Formula, Symmetry, Case, Method, Calculated smallest valence-to-conduction band gap at the same k-point [eV], experiment
indium monosulfide, C2/m, on the lattice of InSe, PBE+D3(BJ), 1.328, "unstrained InS (β, orthorhombic): smallest direct gap 2.58 eV"
Ga₃PAs₂, Imm2, -, HSE03, 1.305, -
Nb₂TaNa₃O₉, P3̄m1, -, HSE06@PBE, 3.865, -
h-boron nitride, -, -, GW (G0W0@LDA), 4.981, "BN (hexagonal (layered), P63/mmc): smallest direct gap 6.42 eV (film, 300 K, photocurrent excitation spectroscopy)"
rock-salt barium selenide, -, -, PBE0@PBE, 3.672, "smallest direct gap 3.66 eV (NaCl type, single crystal, 2 K, direct gap at X point)"
ordered AlP₀.₅As₀.₅, R3m, "+1% biaxial strain in the (0001) plane, other dimensions held", GW (G0W0@PBE), 2.953, -
HfSe2, -, "sheet, -0.8% biaxial strain in its plane", PBE+SOC, 1.146, -
silver nitrite, Imm2, "+2.4% uniaxial strain along [100], other dimensions held", HSE06@PBE, 3.411, -
GaAlO3, R-3c, -, HSEsol, 4.731, "GaAlO3 (alloy, R-3c): band gap 6.45 eV (film, XPS energy-loss onset)"
ordered AlSe₀.₅S₀.₅, -, "ultrathin sheet, +6% biaxial strain in its plane", RPBE, 1.909, -
Cs2ClBr, P4mm, -, PBE0@PBE, 6.341, -
silicon dioxide, C2/c, -, HSE06@PBE, 7.405, "SiO2 (P42/mnm): optical gap 8.75 eV (single crystal, 290 K, optical absorption threshold)"
ScGaAlN3, Imm2, +2% biaxial strain in the (001) plane, rSCAN, 2.453, -
AlB₅N₆, P31m, -, HSE06@PBE, 6.531, -
NbScBa₂O₆, P4/mmm, +3% uniaxial strain along [110], hybrid DFT (HSE06), 1.738, -
ordered Li₀.₅Na₀.₅Br, P4/mmm, -, HSE06@PBE, 4.286, -